Computed values

## Hf2CoCuGe2 (hafnium cobalt copper germanide) (space group R3m), (11-20) slab, 4.1 Å film
DFT-r2SCAN results
calculated band gap: 0.21 eV

## orthorhombic lithium indium diselenide(010) surface, 4.2 Å film
HSE06@PBE results
calculated band gap: 3.20 eV
experiment: bulk LiInSe2 (orthorhombic, Pna21): band gap 2.86 eV (direct)

## AlPb2TaO6 (aluminum lead tantalum oxide) (space group Pmm2)
DFT-HSE06 results
calculated widest gap near the Fermi level: 2.578 eV
calculated gap between filled and empty levels: 2.578 eV

## Zn2SSe(11-20) surface (space group R3m), 5.8 Å film
r2SCAN+rVV10 results
ionization energy: 6.07 eV

## GaYO3 (space group R-3c)
DFT-r2SCAN results
mean electron effective mass: 0.53 m_e

## Ni-Cu compound NiCu (space group Pm-3m), (110) slab, 4.0 Å film
DFT-PBE results
work function: 4.92 eV

## Ni3Sn2Sb2 (nickel tin antimonide) (space group C2/m)
MACE-MPA-0 (machine-learned potential) results
remark: without LO-TO splitting
highest zone-center phonon frequency: 209 cm-1

## MgCdZn2S4 (magnesium cadmium zinc sulfide) (space group Cm), (010) slab, 7.8 Å film
DFT (LDA) results
ionization energy: 6.49 eV

## PbSiN2 (space group P3m1), ultrathin sheet, 3 layers
DFT (LDA) results
calculated band gap: 0.00 eV

## Sr3CaAs2H2 (space group Fmmm)
DFT-PBEsol results
mean distance from Ca to its 2 nearest neighbours: 2.384 Å

## InAlO3 (indium aluminum oxide) (space group R-3c)
MACE-MPA-0 (machine-learned potential) results
formation energy: -2.35 eV/atom

## CuZnO2 (copper zinc oxide), (110) thin film, about 8 Å thick ({110} on the underlying tetragonal axes), with Ge for the outermost Cu
DFT-r2SCAN results
net magnetic moment: 0.12 μB/atom

## griceite (lithium fluoride), neutral v_Li center, 54-atom cell
DFT (LDA) results
net spin moment of the cell: 0.993 μB
largest spin moment on one atom: 0.061 μB

## In2SbP (space group P-4m2)
MACE-MPA-0+D3(BJ) (machine-learned potential) results
volume: 30.1 Å³/atom

## Fe-Co-Pd-Ni compound Fe6CoPdNi2 (space group P4mm)
DFT-PBEsol results
density of states within about 0.4 eV of the Fermi level: 0.995 states/eV per atom
spin polarisation near the Fermi level: -42.51 %
largest spin moment on one atom: 2.760 μB

## Ge4S2TeSe (space group Pm)
r2SCAN+rVV10 results
formation energy: -0.20 eV/atom

## InPbTe2 (indium lead telluride) (space group R-3m), Cl_Te center, 7.14% Cl
DFT-PBE results
lattice constant a: 4.543 Å
lattice constant c: 22.51 Å
mean distance from the doped site to its 6 nearest neighbours: 3.239 Å
change in volume per atom: 1.064 %

## monoclinic trinickel tetraselenide
MACE-MPA-0 (machine-learned potential) results
volume: 17.0 Å³/atom
experiment: volume 16.79 Å³/atom (diffraction)

## barium orthostannate, (001) thin film, about 13 Å thick, with Sr for the outermost Ba
DFT-PBE results
electron affinity: 1.99 eV

## Ga2PAs (space group C2), C_P center (site 3 of 3), 1 in 9
DFT-PBE results
substitution energy: 2.70 eV

## HfSiC2(11-20) surface (space group R3m), 4.9 Å film
DFT-PBEsol results
surface energy: 1.95 J/m2

## zinc-blende InSb (space group F-43m), (110) surface, 7.0 Å film
DFT-PBEsol results
ionization energy: 4.56 eV
experiment: ionisation energy 4.77 eV (single crystal, (110) face, 300 K, p-type, 5e14 cm-3, photoelectric emission)

## Pb2TeS (space group R-3m), under -1.5% of biaxial strain in the (0001) plane ({111} on the underlying cubic axes)
DFT-PBE results
calculated widest gap near the Fermi level: 0.423 eV
calculated gap between filled and empty levels: 0.423 eV

## iron monoboride (space group Pnma)
DFT-PBEsol results
density of states within about 0.2 eV of the Fermi level: 0.793 states/eV per atom
spin polarisation near the Fermi level: -77.56 %
largest spin moment on one atom: 1.161 μB
experiment: ordered moment 1.1 μB (for Fe, 4 K, magnetisation)